First-principles data

Formula  Symmetry  Case  Functional  Remark  Result  lab value
stillwellite-type barium borophosphate  -  valence-band holes  r2SCAN with spin–orbit coupling  -  maximum power factor per unit relaxation time (PF/τ) at 300 K 8.5 ×10¹⁰ W/(m K² s); maximum power factor per unit relaxation time (PF/τ) at 600 K 12 ×10¹⁰ W/(m K² s); maximum power factor per unit relaxation time (PF/τ) at 900 K 12 ×10¹⁰ W/(m K² s)  -
AuPdTeO6  C2/c, #15  calculated at 600 K  DFT (r2SCAN)  -  frequency at which the normalised accumulated lattice thermal conductivity reaches 50% 62 cm^-1; frequency at which the normalised accumulated lattice thermal conductivity reaches 90% 172 cm^-1  -
InGa2As3  Cc  holes  r2SCAN with spin–orbit coupling  The undoped crystal's own electrons and holes change the coefficient by 10 μV/K or more up to 10¹⁸ per cm³ at 900 K, and the second set's often at heavier doping and lower temperature too. Those values hang on the gap, and on giving electrons and holes the same relaxation time. r2SCAN usually makes a gap too narrow. HSE06 gives these bands a gap of 0.91 eV  S (900 K, doping 1e+18 cm⁻³) 216 μV K⁻¹; S (900 K, doping 1e+19 cm⁻³) 421 μV K⁻¹; S (900 K, doping 1e+20 cm⁻³) 243 μV K⁻¹; S (900 K, doping 1e+21 cm⁻³) 104 μV K⁻¹  -
ordered Hg0.2Cd0.8Se  R3m, #160  -  r2SCAN+rVV10  -  mean vibrational wavenumber of the Hg sublattice 58 cm^-1; mean vibrational wavenumber of the Cd sublattice 99 cm^-1; mean vibrational wavenumber of the Se sublattice 146 cm^-1  -
Y3PdAl3Si2  P-62m  -  DFT (r2SCAN)  -  room-temperature resistivity 49.0 uOhm cm  -
CdDy2Te4  Fd-3m, #227  calculated at 300 K  r2SCAN+rVV10  -  phonon thermal conductivity (κph) 2.1 W/(m K); lattice contribution to thermal conductivity in the isotopically pure limit 2.1 W/(m K); lattice thermal conductivity at a grain size of 100 nm 1.1 W/(m K); lattice thermal diffusivity (D_lat) 1.8 mm²/s; volumetric heat capacity at constant volume 1.16 MJ/(m³ K); specific-heat-weighted anharmonic phonon linewidth in percent of frequency 2.1  -
SrCl2·2H2O  C2/c, #15  -  r2SCAN+rVV10  -  formation energy -1.72 eV atom⁻¹  formation enthalpy = -1437 kJ/mol for SrCl2(H2O)2 (298.15 K)
CaGeSe2  Pm, #6  -  r2SCAN+rVV10 and r2SCAN  -  electron polaron coupling constant α 0.755; binding energy of the electron polaron 17 meV; effective mass of the electron polaron 0.30 m_0; Fröhlich α (holes) 0.729; h⁺ polaron binding energy 16 meV; polaron mass for holes 0.31 m_0  -
orthorhombic arsenic(V) oxide  -  -  DFT (r2SCAN)  -  electron polaron coupling constant α 1.63; binding energy of the electron polaron 125 meV; effective mass of the electron polaron 0.56 m_0; Fröhlich α (holes) 7.17; average LO phonon energy 75 meV  -
BeZnSe2  Cm, #8  -  DFT (r2SCAN)  -  max. phonon frequency 535 cm^-1; frequency of the uppermost LO branch as q → 0 532 cm^-1; first moment of the normalized phonon density of states 233 cm^-1; Debye temperature θD from the average phonon frequency 448 K; widest phononic band gap 152 cm^-1; ZPE 43.4 meV atom⁻¹  -
NiAs-type barium monoxide  -  electron transport  r2SCAN with spin–orbit coupling  -  S (300 K, doping 1e+18 cm⁻³) -524 μV K⁻¹; S (300 K, doping 1e+19 cm⁻³) -328 μV K⁻¹; S (300 K, doping 1e+20 cm⁻³) -147 μV K⁻¹; S (300 K, doping 1e+21 cm⁻³) -42 μV K⁻¹  -
hexagonal-diamond Ge  P63/mmc  -  DFT (r2SCAN)  -  % change in a per 1% change in cell volume 0.34; percent change in lattice parameter c per 1% change in volume 0.32  -
AlAgGe2O6  C2/c, #15  valence-band holes  r2SCAN with spin–orbit coupling  -  S (600 K, doping 1e+18 cm⁻³) 736 μV K⁻¹; S (600 K, doping 1e+19 cm⁻³) 537 μV K⁻¹; S (600 K, doping 1e+20 cm⁻³) 339 μV K⁻¹; S (600 K, doping 1e+21 cm⁻³) 144 μV K⁻¹  -
bismuth(III) selenide  P-3m1, #164  -  r2SCAN+rVV10  without LO-TO splitting  maximum zone-center phonon frequency (no LO-TO splitting) 184 cm^-1  Bi2Se3 (R-3m): highest zone-centre phonon = 177.7 cm⁻¹ (4 K, Raman scattering)
AlInMnF6  P312, #149  -  r2SCAN+U and HSE06  -  optical dielectric constant 2.33; lattice contribution to the static dielectric constant 10.5; refractive index 1.53; optical anisotropy Δn 0.005; optical reflectivity at photon energies below Eg 0.043; electronic polarizability αe 10.6 Å³ per formula unit  -
ZrSi64  P-43m, #215  -  DFT (r2SCAN)  without LO-TO splitting  maximum zone-center phonon frequency (no LO-TO splitting) 528 cm^-1  -
Cu3AgF7  P-1, #2  -  DFT (r2SCAN)  -  constant-volume specific heat (Cv, 298 K) 0.554 kJ/(kg K)  -
RhAsO4  I4_1md, #109  -  HSE06 with spin–orbit coupling  -  electrical conductivity per relaxation time σ/τ of the undoped material at 900 K 0.0012 ×10¹⁸ per Ω m s  -
silicon dioxide  C222_1, #20  electron transport  HSE06 with spin–orbit coupling  -  S (600 K, doping 1e+18 cm⁻³) -506 μV K⁻¹; S (600 K, doping 1e+19 cm⁻³) -310 μV K⁻¹; S (600 K, doping 1e+20 cm⁻³) -133 μV K⁻¹  -
MgLi2Si  P-43m, #215  -  DFT (r2SCAN)  without LO-TO splitting  maximum zone-center phonon frequency (no LO-TO splitting) 425 cm^-1  -
HfBa2OS3  Immm, #71  -  DFT (r2SCAN)  -  optical dielectric constant 5.39; refractive index 2.32; optical anisotropy Δn 0.158; optical reflectivity at photon energies below Eg 0.158; electronic polarizability αe 24.1 Å³ per formula unit; highest polar longitudinal optical phonon frequency 524 cm^-1  -
PbSnTe2  P4/mmm  electrons  HSE06 with spin–orbit coupling  -  S (900 K, doping 1e+18 cm⁻³) 19 μV K⁻¹; S (900 K, doping 1e+19 cm⁻³) -13 μV K⁻¹; S (900 K, doping 1e+20 cm⁻³) -108 μV K⁻¹  -
MgCaSrSbP  Cmc2_1, #36  electron transport  r2SCAN with spin–orbit coupling  -  S (300 K, doping 1e+18 cm⁻³) -404 μV K⁻¹; S (300 K, doping 1e+19 cm⁻³) -214 μV K⁻¹; S (300 K, doping 1e+20 cm⁻³) -70 μV K⁻¹; S (300 K, doping 1e+21 cm⁻³) -28 μV K⁻¹  -
ZnBeS2  Pmn21  electrons  r2SCAN with spin–orbit coupling  -  S (900 K, doping 1e+18 cm⁻³) -589 μV K⁻¹; S (900 K, doping 1e+19 cm⁻³) -394 μV K⁻¹; S (900 K, doping 1e+20 cm⁻³) -216 μV K⁻¹; S (900 K, doping 1e+21 cm⁻³) -85 μV K⁻¹  -